Simulation summary

| Crystal | Space group | System | Theory | Remark | Result | measured |
|---|---|---|---|---|---|---|
| Ga1 N2 Ti4 Zn1 | P3̄m1 | 2 + 2 superlattice | r²SCAN | - | theoretical density 5.667 g/cm3; average nearest-neighbor distance ⟨dNN⟩ 2.253 angstrom; a-axis lattice constant 3.007 angstrom; cell parameter along the c axis 26.54 angstrom; average distance from Zn to its 12 nearest neighbors 2.902 angstrom; average distance from Ga to its 12 nearest neighbors 2.888 angstrom | - |
| Bi1 Cs2 Sb1 Te4 | Pm | 2 + 2 superlattice | HSE | - | theoretical density 5.712 g/cm3; average nearest-neighbor distance ⟨dNN⟩ 3.280 angstrom; a-axis lattice constant 10.38 angstrom; unit cell dimension b 4.556 angstrom; cell parameter along the c axis 13.81 angstrom; β (conventional cell) 99.97 deg | - |
| MnP-type PdSn | - | - | r²SCAN | - | DOS within ~0.4 eV of EF 0.260 states/eV per atom | - |
| B2 Cr1 Mn1 | I4̄m2 | 1 + 1 superlattice | r²SCAN | - | net magnetization 0.49 μ_B/atom | - |
| ordered Cd₀.₅Hg₀.₅Se | R3̄m | - | GGA-PBEsol | - | mean atomic volume 22.6 Å3/atom | - |
| Cs2 Lu1 Sc1 Te4 | R3̄m | 2 + 2 superlattice | GGA-PBEsol | - | directionally averaged hole effective mass (harmonic mean) 0.296 m_0 | - |
| Ir2 Mg1 Sn2 | Pmmn | - | HSE | doubtful: it includes the strain energy of another functional's geometry | enthalpy of formation -0.47 eV/atom | - |
| cubic antiperovskite Sr₃SiO | - | - | r²SCAN | - | theoretical density 3.992 g/cm3; average nearest-neighbor distance ⟨dNN⟩ 2.726 angstrom; a-axis lattice constant 5.036 angstrom; average distance from Si to its 12 nearest neighbors 3.561 angstrom | - |
| Al1 C2 Mg1 Y6 | P4/mmm | 1 + 1 superlattice | HSE | doubtful: it includes the strain energy of another functional's geometry | enthalpy of formation -0.45 eV/atom | - |
| Al3 Cu1 Pt2 Rh2 | Pmm2 | 2 + 2 superlattice | GGA-PBEsol | - | DOS within ~0.4 eV of EF 0.297 states/eV per atom | - |
| ordered Zr₀.₅Ti₀.₅Mn₂ | F4̄3m | - | PET-OMat-S (machine-learned potential) | - | mean atomic volume 13.5 Å3/atom | - |
| SrGeO3 | Pm-3m | - | r²SCAN | - | theoretical density 6.255 g/cm3; average nearest-neighbor distance ⟨dNN⟩ 2.063 angstrom; a-axis lattice constant 3.809 angstrom; average distance from Ge to its 6 nearest neighbors 1.905 angstrom | SrGeO3 (triclinic, P-1): density = 4.47 g/cm³ (direct density measurement) |
| Co3 Ru1 Ta2 | R3̄m | - | PET-OMat-S (machine-learned potential) | - | enthalpy of formation -0.19 eV/atom | - |
| InSn | P-3m1 | 4 + 4 superlattice | HSE | - | mean atomic volume 26.9 Å3/atom | - |
| As1 Ba2 Cu2 Sb1 | Pmma | - | rMS-RPBEl | doubtful: it includes the strain energy of another functional's geometry | enthalpy of formation -0.73 eV/atom | - |
| S1 Sc4 Se1 Te2 | R3m | 2 + 2 superlattice | r²SCAN | - | enthalpy of formation -1.65 eV/atom | - |
| Ge2 La2 Ti1 Zr1 | P4̄m2 | - | r²SCAN | - | enthalpy of formation -0.71 eV/atom | - |
| AgGaS2 | P-4m2 | - | optPBE-vdW | - | mean atomic volume 22.3 Å3/atom | AgGaS2 (I-42d): volume = 21.30 Å³/atom (diffraction) |
| As1 Ge1 Mg1 Sb1 | P4̄ | 2 + 2 superlattice | PET-MAD-S 1.6 (machine-learned potential) | - | modulus of rigidity (Hill average) 21.66 GPa; Young's modulus (Voigt–Reuss–Hill average) 56.46 GPa; ν_VRH 0.303; vL (polycrystal) 4.189 km s⁻¹; polycrystalline shear wave velocity 2.225 km s⁻¹; θD from elastic constants 244.2 K | - |
| Y2Co4SiGe | Amm2 | 1 + 1 superlattice | GGA-PBEsol | - | mean atomic volume 15.2 Å3/atom | - |
| Fe1 Ru2 Sc3 | P4/mmm | - | PBEsol+DMFT | - | calculated band gap 0.00 eV | - |
| Mo3W3Si2 | R32 | 1 + 1 superlattice | GGA-PBEsol | - | enthalpy of formation -0.24 eV/atom | - |
| Co1 S1 Te1 | Pmn2₁ | - | HSE | - | calculated band gap 0.00 eV | - |
| CuAu-ordered CuInS₂ | P4̄m2 | - | PET-MAD-S 1.6 (machine-learned potential) | - | bulk modulus 71 GPa | CuInS2 (chalcopyrite, I-42d): bulk modulus = 71.1 GPa |